Computed values

## GeHfMn in P-62m, uniaxially strained by +1.5% along [0001], zero transverse strain
vdW-DF-cx results
density of states within about 0.2 eV of the Fermi level: 0.834 states/eV per atom
spin polarisation near the Fermi level: -14.97 %
largest spin moment on one atom: 2.405 μB

## GeNi$_{2}$Pd$_{2}$Si$_{3}$ in Pm, applied [010]–[100] shear of +1.5%
DFT (PBE) results
density of states within about 0.2 eV of the Fermi level: 0.298 states/eV per atom
energy relative to the unstrained cell: 0.877 meV/atom
shear stress: 1.332 GPa

## CNNbTi in R3m, applied [1-100]–[0001] shear of +2.25%
LAK results
density of states within about 0.2 eV of the Fermi level: 0.337 states/eV per atom

## GeO$_{2}$Pd in R-3m, +2.4% (0001) biaxial strain
vdW-DF-cx results
density of states within about 0.2 eV of the Fermi level: 0.586 states/eV per atom
mean Fermi velocity: 2.736 10⁵ m/s

## PbSn in R-3m, +3% (10-10) biaxial strain
PW91 results
density of states within about 0.2 eV of the Fermi level: 0.556 states/eV per atom
mean Fermi velocity: 12.26 10⁵ m/s

## NaCl-type SY
r2SCAN meta-GGA results
density of states within about 0.2 eV of the Fermi level: 0.439 states/eV per atom
mean Fermi velocity: 9.026 10⁵ m/s

## IrMnO$_{4}$ in Cmmm
PW91 results
remark: not the ground state
density of states within about 0.2 eV of the Fermi level: 0.513 states/eV per atom
spin polarisation near the Fermi level: 25.64 %
largest spin moment on one atom: 2.326 μB

## NiSe in P63mc
rev-vdW-DF2 results
density of states within about 0.2 eV of the Fermi level: 1.101 states/eV per atom
mean Fermi velocity: 3.725 10⁵ m/s
energy relative to the R3m structure: 144.9 meV/atom

## Ag$_{2}$AuLu$_{4}$Pt in R-3m
r2SCAN meta-GGA results
density of states within about 0.2 eV of the Fermi level: 0.519 states/eV per atom

## CoPdTe$_{4}$ in P2/m
DFT (PBE) results
density of states within about 0.2 eV of the Fermi level: 0.404 states/eV per atom

## LuMg$_{6}$Sc in P-6m2, applied [11-20]–[0001] shear of +3.6%
rVV10 results
density of states within about 0.2 eV of the Fermi level: 0.867 states/eV per atom
energy relative to the unstrained cell: 1.686 meV/atom
shear stress: 0.665 GPa

## Ti4CN3 in Pmmm, +4.5% biaxial strain in the (001) plane, other dimensions held
DFT (PBE) results
density of states within about 0.2 eV of the Fermi level: 0.417 states/eV per atom

## hcp Ag
revTPSS results
density of states within about 0.2 eV of the Fermi level: 0.280 states/eV per atom
mean Fermi velocity: 13.32 10⁵ m/s

## GePdTi in P4/nmm, in the unit cell of MoPdGe
r2SCAN meta-GGA results
density of states within about 0.2 eV of the Fermi level: 0.744 states/eV per atom

## PtPdHg2 in C2/m
r2SCAN meta-GGA results
density of states within about 0.2 eV of the Fermi level: 0.365 states/eV per atom
mean Fermi velocity: 7.612 10⁵ m/s

## CuZn3O4 in P3m1
DFT (PBE) results
density of states within about 0.2 eV of the Fermi level: 0.422 states/eV per atom
spin polarisation near the Fermi level: -38.04 %
largest spin moment on one atom: 0.250 μB

## NiPdSi$_{2}$ in P2$_{1}$/m
DFT-LDA results
density of states within about 0.2 eV of the Fermi level: 0.326 states/eV per atom

## Co4HfZrSi4 in C2/m, +5.4% shear strain between [001] and [010]
DFT (PBEsol) results
density of states within about 0.2 eV of the Fermi level: 0.572 states/eV per atom

## AlFe in Pm-3m, +2.4% (001) biaxial strain
DFT (PBE) results
density of states within about 0.2 eV of the Fermi level: 1.159 states/eV per atom
mean Fermi velocity: 2.879 10⁵ m/s
spin polarisation near the Fermi level: -76.89 %
largest spin moment on one atom: 0.769 μB
energy relative to the unstrained cell: 10.19 meV/atom
mean in-plane stress, positive in tension: 5.289 GPa
experiment: unstrained AlFe (Pm-3m): ordered moment = 0 μB (for Fe)

## Zr3Ta3Ga4 in Amm2
rev-vdW-DF2 results
density of states within about 0.2 eV of the Fermi level: 0.712 states/eV per atom

## Hf$_{4}$N$_{5}$Nb in I4/mmm, +2.4% (100) biaxial strain
revPBE results
remark: doubtful
density of states within about 0.2 eV of the Fermi level: 0.337 states/eV per atom

## ordered Ta$_{0.8}$Nb$_{0.2}$C in I4/mmm, applied [001]–[110] shear of +1.2%
PW91 results
density of states within about 0.2 eV of the Fermi level: 0.324 states/eV per atom

## CuO$_{2}$Sn, freestanding sheet, uniaxial strain ε$_{yy}$ = +0.8%, y in-plane and ⊥ shortest lattice vector
DFT (PBE) results
remark: doubtful
density of states within about 0.2 eV of the Fermi level: 0.238 states/eV per atom

## AlC$_{2}$Cr$_{4}$Pb in P-6m2
LAK results
density of states within about 0.2 eV of the Fermi level: 0.298 states/eV per atom
spin polarisation near the Fermi level: -26.42 %
largest spin moment on one atom: 2.482 μB